1. InGaZnO4 in R3m: WC calculated smallest valence-to-conduction band gap at the same k-point 1.164 eV [lab value: InGaZnO4 (R-3m): band gap 3.27 eV (powder, optical gap)]
2. tungsten: DFT-PBEsol (remark: doubtful) transverse acoustic velocity vT in polycrystalline form 2.836 km s⁻¹, Debye temperature from elastic constants 376.2 K [lab value: transverse speed of sound 2.89 km/s (polycrystal, 295 K), Debye temperature 400 K (low-temperature value)]
3. ZrTa2W3C6 in Cm, +1.6% uniaxial strain along [010]: PET-OMat-S (machine-learned potential) energy difference ΔE with respect to the unstrained lattice 3.583 meV atom⁻¹, uniaxial stress (tension positive) 6.260 GPa
4. Sc₂Y₃In₃O₁₂ in R3: DFT-PBEsol electron effective mass m* 0.39 m₀
5. delta-TiH2 in Fm-3m, at 4.5 GPa: DFT-PBE calculated band gap 0.0 eV [lab value: TiH2 (Fm-3m) at ambient pressure: band gap 0 eV (metallic, no gap)]
6. B1 scandium nitride, +3% equibiaxial strain in (001): DFT-PBE lowest optical-branch frequency at the BZ center (negative for an imaginary mode) 183.9 cm-1
7. MgP₂W₂O₁₀ in P1: DFT-PBE density ρ 5.300 g/cm³, mean NN distance 1.673 Å, unit-cell edge length a 5.333 Å, unit cell dimension b 5.528 Å, unit-cell parameter c 7.413 Å, mean distance d_avg of the 6 nearest atoms from the W site 2.032 Å
8. ordered Cd₀.₅Zn₀.₅Se₀.₅Te₀.₅ in R3m: revPBE+D3(BJ) calculated band gap 0.9 eV
9. WNbCo₆ in P-6m2: MACE-MPA-0 (machine-learned potential) E_form -0.1 eV atom⁻¹
10. CdSnPSb in R3m: r²SCAN+D3(BJ) (remark: doubtful: it includes the strain energy of another functional's geometry) E_form -0.1 eV atom⁻¹
11. ordered Sn₀.₅Ge₀.₅O₂ in Cmmm: DFT-PBEsol E_form -1.7 eV atom⁻¹
12. orthorhombic nickel germanide: DFT-PBEsol V/N 13 Å^3/atom [lab value: volume 13.40 Å³/atom (diffraction)]